Simulation summary

[OFR2] MoSiN2 (P3m1, trigonal): density of states within about 0.2 eV of the Fermi level = 0.152 states/eV per atom, mean Fermi velocity = 1.295 10⁵ m/s
[GFN1-xTB (tight binding)] ordered Sn0.4375Ge0.5625 (P3m1, trigonal) (remark: without LO-TO splitting): highest zone-center phonon frequency = 267 cm⁻¹
[MACE-MPA-0 (machine-learned potential)] Rb2TlInO4 (P2/m, monoclinic), +2% biaxial strain in the (010) plane: energy relative to the unstrained cell = 4.747 meV/atom, mean in-plane stress, positive in tension = 2.198 GPa
[optB88-vdW] WAu4 (R-3m, rhombohedral): volume = 18 Å³ per atom
[DFT-r2SCAN] MgYNS (P4/mmm, tetragonal): density = 4.024 g/cm³, mean distance to the nearest neighbour = 2.459 Å, lattice constant a = 3.478 Å, lattice constant c = 5.436 Å, mean distance from the Y site to its 6 nearest neighbours = 2.545 Å
[HISS] TlSbF4 (C2, monoclinic), +1% biaxial strain in the (001) plane: volume = 21 Å³ per atom [observed: unstrained TlSbF4 (P21/c): volume = 18.04 Å³/atom (diffraction)]
[MACE-MPA-0 (machine-learned potential)] InPbO3 (P-31m, trigonal) (remark: without LO-TO splitting): highest zone-center phonon frequency = 488 cm⁻¹
[r2SCAN+rVV10] GeSbTe3 (R3m, rhombohedral): volume = 30 Å³ per atom
[DFT-r2SCAN] AuCuGa2Te3Se (Cm, monoclinic): volume = 27 Å³ per atom
[EAM (force field)] NiCu4 (I4/m, tetragonal): highest zone-centre vibration of the computed cell = 286.6 cm⁻¹
[DFT-r2SCAN] Zr2Pt2GaSb (I-42d, tetragonal), +2.4% uniaxial strain along [110], other dimensions held (remark: doubtful): static dielectric constant = 21
[DFT-HSE06] ordered Mg0.5Cd0.25Zn0.25O (R3m, rhombohedral): calculated band gap = 3.1 eV
[DFT-PBEsol] wurtzite MgSe (P6_3mc, hexagonal), +1.5% biaxial strain in the (11-20) plane, other dimensions held: energy relative to the unstrained cell = 3.718 meV/atom, mean in-plane stress, positive in tension = 1.479 GPa
[rVV10] fluorite-type SrCl2, -2.4% uniaxial strain along [110], other dimensions held: lowest optical phonon at the zone centre (negative if imaginary) = 147.7 cm⁻¹
[BEEF-vdW] ordered Mg0.5Cd0.5S (P3m1, trigonal), -3% uniaxial strain along [1-100], other dimensions held: energy relative to the unstrained cell = 6.083 meV/atom, uniaxial stress, positive in tension = -2.412 GPa
[DFT (LDA)] Cu2CaSnSe3S (Cm, monoclinic) (remark: doubtful: it includes the strain energy of another functional's geometry): formation energy = -0.7 eV per atom
[BLYP+D4] ordered BeZnS0.5Te1.5 (Pmm2, orthorhombic) (remark: without LO-TO splitting): highest zone-center phonon frequency = 516 cm⁻¹
[DFT-r2SCAN] Ti8Mo2NiPt (I4/mmm, tetragonal), -0.75% biaxial strain in the (100) plane (remark: without LO-TO splitting): highest zone-center phonon frequency = 295 cm⁻¹
[HSE06+D3(BJ)] Ga2Se2S (Cm, monoclinic): formation energy = -0.7 eV per atom
[rev-vdW-DF2] LaYGa2Al2 (P-3m1): density of states within about 0.2 eV of the Fermi level = 0.652 states/eV per atom
[DFT-HSE06] CaZn2PCl3 (Pm, monoclinic): calculated smallest direct gap = 2.794 eV
[DFT-r2SCAN] K4H2O2BrCl (Pm, monoclinic): volume = 22 Å³ per atom
[DFT-r2SCAN] ordered AlP0.8Sb0.2 (R3m, rhombohedral): formation energy = -0.6 eV per atom
[PBEsol+DMFT] TaMoCuPt (Pmmm, orthorhombic): largest lasting moment of a d shell in the paramagnet = 0.267 μB, largest instantaneous moment of a d shell = 1.765 μB, mass enhancement of the quasiparticles = 1.124